{"compound": "rhombohedral graphite (C)", "space_group": "R-3m", "system": "+2.25% shear strain between [1-100] and [11-20]", "method": "r2SCAN+rVV10", "lowest ω_opt(Γ) (< 0 if imaginary) [cm⁻¹]": 881.4}
{"compound": "TaNi4Al5", "space_group": "P4/mmm, No. 123", "method": "DFT (r2SCAN)", "a-axis length [Å]": 2.853, "lattice constant c [Å]": 15.57, "crystal density [g/cm^3]": 7.218, "average nearest-neighbor distance [Å]": 2.511}
{"compound": "Zr3MoRu2", "space_group": "P4/mmm, No. 123", "method": "hybrid DFT (HSE06)", "ΔH_f [eV per atom]": -0.55}
{"compound": "Rb2AuCl", "space_group": "Cmcm, No. 63", "system": "+2.4% uniaxial strain along [010], other dimensions held", "method": "DFT (r2SCAN)", "lowest ω_opt(Γ) (< 0 if imaginary) [cm⁻¹]": 23.90}
{"compound": "Mg2AgInSe4", "space_group": "I-42m", "method": "r2SCAN+D3(BJ)", "calculated E_gap [eV]": 1.69}
{"compound": "Mg2TaN3", "space_group": "Cmc21, No. 36", "method": "DFT-PBEsol", "remark": "without LO-TO splitting", "highest optical phonon frequency at Γ [cm⁻¹]": 848}
{"compound": "Pb2GeSn", "space_group": "R-3m, No. 166", "method": "HISS", "mean density of states in a window of roughly ±0.2 eV centred on E_F [states/eV per atom]": 0.096}
{"compound": "Mg4Si3GeN8", "space_group": "P1, No. 1", "system": "+1.2% uniaxial strain along [010]", "method": "DFT-PBEsol", "strain energy [meV/atom]": 1.113, "uniaxial stress (tension positive) [GPa]": 2.740}
{"compound": "Ni3SnN", "space_group": "Pm-3m, No. 221", "system": "+3% biaxial strain in the (111) plane", "method": "LAK", "calculated E_gap [eV]": 0.00}
{"compound": "Hf2PbGeO8", "space_group": "Cmmm, No. 65", "method": "PET-MAD-S 1.6 (machine-learned potential)", "remark": "without LO-TO splitting", "highest optical phonon frequency at Γ [cm⁻¹]": 779}
{"compound": "NaLaScNbO6", "space_group": "R3, No. 146", "method": "DFT (r2SCAN)", "ΔH_f [eV per atom]": -3.26}
{"compound": "In3GaPSb3", "space_group": "R3m, No. 160", "system": "at 0.5 GPa", "method": "DFT-PBEsol", "calculated E_gap [eV]": 0.00}
{"compound": "Rb2InSbI6", "space_group": "R3, No. 146", "system": "at 1 GPa", "method": "DFT (r2SCAN)", "remark": "without LO-TO splitting", "highest optical phonon frequency at Γ [cm⁻¹]": 117}
{"compound": "AuGaTe2", "space_group": "I-42d, No. 122", "method": "DFT-PBEsol", "ΔH_f [eV per atom]": -0.18}
{"compound": "Cd2Hg2ZnTe5", "space_group": "R3m, No. 160", "method": "GW (G₀W₀@r2SCAN)", "calculated lowest direct bandgap [eV]": 0.694}
{"compound": "w-boron nitride", "space_group": "P63mc, No. 186", "method": "PET-OMat-S (machine-learned potential)", "V/N [Å3/atom]": 6.0, "measured": "BN (F-43m): volume 5.91 Å³/atom (diffraction)"}
{"compound": "HHgOF", "space_group": "Pnma, No. 62", "method": "DD-RSH-CAM", "calculated lowest direct bandgap [eV]": 3.698}
{"compound": "TaNb5As2P4", "space_group": "Imm2, No. 44", "method": "DFT-PBEsol", "V/N [Å3/atom]": 16.1}
{"compound": "Ga3BP3Bi", "space_group": "Amm2", "method": "DFT-PBEsol", "compression modulus [GPa]": 81}
{"compound": "Ga2Se3S2", "space_group": "Cm, No. 8", "method": "HSE06+D3(BJ)", "ΔH_f [eV per atom]": -0.45}
{"compound": "Hf2Al", "space_group": "I4/mcm, No. 140", "method": "DFT (LDA)", "mean density of states in a window of roughly ±0.4 eV centred on E_F [states/eV per atom]": 1.049}
{"compound": "NaBaZr2O6", "space_group": "P4/mmm, No. 123", "method": "BEEF-vdW", "V/N [Å3/atom]": 14.9}
{"compound": "lanthanum sulfide", "space_group": "R-3c, No. 167", "method": "DFT (r2SCAN)", "V/N [Å3/atom]": 29.8, "measured": "La2S3 (Pnma): volume 25.78 Å³/atom (diffraction)"}
{"compound": "AgAlTeSe", "space_group": "I212121, No. 24", "method": "DFT (r2SCAN)", "direction-averaged hole mass m_h (harmonic mean) [mₑ]": 0.491, "max. Γ phonon freq. (computed cell) [cm⁻¹]": 347.2, "ΔH_mix relative to AgAlTe2 (I-42d) and AgAlSe2 (I-42d) [meV/atom]": 14.89}
{"compound": "MgYPt2", "space_group": "Fm-3m, No. 225", "method": "hybrid DFT (HSE06)", "lowest ω_opt(Γ) (< 0 if imaginary) [cm⁻¹]": 64.21}
{"compound": "W3S8O", "space_group": "Cmmm, No. 65", "system": "at 6 GPa", "method": "DFT (r2SCAN)", "distance from O to its farthest first-shell neighbor [Å]": 2.172, "volume change [%]": -6.297}
{"compound": "Zr6WPt", "space_group": "I4/mmm", "method": "DFT (r2SCAN)", "V/N [Å3/atom]": 20.7}
{"compound": "Cd4MgBeS2Se4", "space_group": "Cm, No. 8", "method": "DFT-PBEsol", "direction-averaged hole mass m_h (harmonic mean) [mₑ]": 0.300, "VRH shear modulus G [GPa]": 18.20, "modulus of elasticity (Hill average) [GPa]": 49.29, "max. Γ phonon freq. (computed cell) [cm⁻¹]": 531.8, "ΔH_mix relative to Cd2BeSSe2 (P3m1) and Cd2MgSSe2 (P3m1) [meV/atom]": -2.175, "Poisson's ratio from the Hill-averaged bulk and shear moduli": 0.354}
{"compound": "LaZnCu4", "space_group": "F-43m, No. 216", "system": "on the lattice of LaAuCu4", "method": "DFT (r2SCAN)", "total EPC strength λ": 0.495, "electronic mean free path at T = 300 K [nm]": 4.188}
{"compound": "K2NaCaF6", "space_group": "Fm-3m, No. 225", "system": "at 6 GPa", "method": "vdW-DF2", "remark": "without LO-TO splitting", "highest optical phonon frequency at Γ [cm⁻¹]": 518}
{"compound": "Ta4CP", "space_group": "C2/m, No. 12", "method": "DFT (r2SCAN)", "crystal density [g/cm^3]": 13.69, "average nearest-neighbor distance [Å]": 2.268, "a-axis length [Å]": 11.46, "cell length b [Å]": 3.247, "lattice constant c [Å]": 5.720, "β (conventional cell) [°]": 119.1}
{"compound": "K2NbBiO6", "space_group": "Fm-3m, No. 225", "method": "DFT (r2SCAN)", "remark": "doubtful", "direction-averaged hole mass m_h (harmonic mean) [mₑ]": 1.446}